Compound, Symmetry, Case, Theory, Remark, Highest optical phonon frequency at Γ [1/cm], lab value
CdZn3S2Se2, R3m, -, PBEsol, without LO-TO splitting, 331, -
Sr₂TeSeO₆, Pm, -, SevenNet-l3i5 (machine-learned potential), without LO-TO splitting, 751, -
WMoO₆, P4mm, -, PBE, without LO-TO splitting, 990, -
MgZnTe2, P3m1, "+1.6% biaxial strain in the (0001) plane, other dimensions held", PBEsol, without LO-TO splitting, 250, -
Ge₇Se₆Te, C2/m, -, MACE-MPA-0 (machine-learned potential), without LO-TO splitting, 179, -
SrSc2ZrO6, P21/c, -, MACE-MPA-0 (machine-learned potential), without LO-TO splitting, 796, -
rock-salt TiN, Fm-3m, at 3 GPa, PBEsol, without LO-TO splitting, 548, -
Co₃PdSi₄, R3, -, GFN1-xTB (tight binding), without LO-TO splitting, 380, -
aluminium arsenide, -, +1% equibiaxial strain in (001), GFN1-xTB (tight binding), without LO-TO splitting, 333, "unstrained AlAs (zinc blende, F-43m): highest zone-centre phonon = 363 cm⁻¹ (Raman)"
TaSi2, I4/mmm, on the lattice of WSi2, SevenNet-0 (machine-learned potential), without LO-TO splitting, 380, -
MgZnSi₄O₁₀, Amm2, -, r2SCAN, without LO-TO splitting, 920, -
B2 YZn, -, -, PBE, without LO-TO splitting, 140, -
rock-salt lithium hydride, -, uniaxial [110] strain of +3%, LDA, without LO-TO splitting, 705, unstrained LiH (Fm-3m): highest zone-centre phonon = 592 cm⁻¹ (zone-centre TO phonon)
Na₄SSe, P4/mmm, +1% equibiaxial strain in (001), r2SCAN+D3(BJ), without LO-TO splitting, 250, -
LiMg₇, P6̄m2, +0.5% equibiaxial strain in (0001), MEAM (force field), without LO-TO splitting, 245, -
arsenic(III) selenide, -, "nanosheet, uniaxial Δa/a_0 = +1.6%, with a the shortest lattice vector", PET-MAD-S 1.6 (machine-learned potential), doubtful: it relaxed to a cell whose proportions differ from the given one's by over 8%; without LO-TO splitting, 286, -
HfSTe, -, "nanosheet, both in-plane lattice constants changed by +2%", PBE, without LO-TO splitting, 269, -
GaAl₃As₄, Cm, under +1.5% shear between [001] and [010], LDA, without LO-TO splitting, 380, -
InGaSeTe, R3m, "-3% (0001) biaxial strain, out-of-plane dimension fixed", SevenNet-0+D3(BJ) (machine-learned potential), without LO-TO splitting, 259, -
MoSiC₂, P6₃mc, -1% equibiaxial strain in (0001), MACE-MPA-0 (machine-learned potential), without LO-TO splitting, 677, -
GaSb4As5, Cm, -, PET-OMAD-S (machine-learned potential), without LO-TO splitting, 255, -
SiGe, Pmma, under +5.4% shear between [010] and [100], Tersoff (force field), without LO-TO splitting, 511, "Si0.5Ge0.5 (diamond-type random alloy, Fd-3m): highest zone-centre phonon = 490 cm⁻¹ (film, 300 K, Raman scattering)"
NaLaO2, R-3m, -, PBEsol, without LO-TO splitting, 416, -
3R-MoS2, R3m, +0.75% shear strain between [0001] and [11-20], GFN1-xTB (tight binding), doubtful: it relaxed to a cell whose proportions differ from the given one's by over 8%; without LO-TO splitting, 403, "unstrained MoS2 (P63/mmc): highest zone-centre phonon = 470 cm⁻¹ (300 K, infrared reflectivity)"